honeycomb IrLi2O3 by PBE+D3 -> a 4.956 Å, unit-cell edge length b 8.967 Å, c 5.078 Å, β 108.67 degrees; vs expt.: a = 5.175, b = 8.936, c = 5.119 Å (single crystal, 295 K, single-crystal X-ray diffraction, on the paper's own axes)
HoMnO3 (space group P63cm) by B3LYP -> a 6.156 Å, c 11.450 Å; vs expt.: a = 6.141, c = 11.412 Å (hexagonal)
clinopyroxene CrGe2LiO6 (space group P2_1/c, monoclinic) by B3LYP -> a 9.586 Å, unit-cell edge length b 8.839 Å, c 5.417 Å, β 102.77 degrees; vs expt.: a = 9.792, b = 8.715, c = 5.335 Å (monoclinic pyroxene, low-temperature, 2 K, neutron powder diffraction, on the paper's own axes)
antifluorite Li2Te (space group Fm-3m) by PBE0 -> a 6.487 Å; vs expt.: a = 6.5 Å (fluorite, X-ray diffraction)
rhombohedral F3Ga by r²SCAN+rVV10 -> a 4.848 Å, c 13.120 Å; vs expt.: a = 5, c = 12.97 Å (VF3 type)
tetragonal MoO5V (space group P4/n, tetragonal) by r²SCAN+D4 -> a 6.595 Å, c 4.256 Å; vs expt.: a = 6.608, c = 4.265 Å
hexagonal AlNiY (space group P-62m, hexagonal) by HSE06+D3 -> a 6.855 Å, c 3.809 Å; vs expt.: a = 7.039 Å (single crystal, single-crystal X-ray diffraction)
tetragonal AgTi2 (space group I4/mmm, tetragonal) by revPBE -> a 2.965 Å, c 12.127 Å; vs expt.: a = 2.95 Å (MoSi2 type (C11b))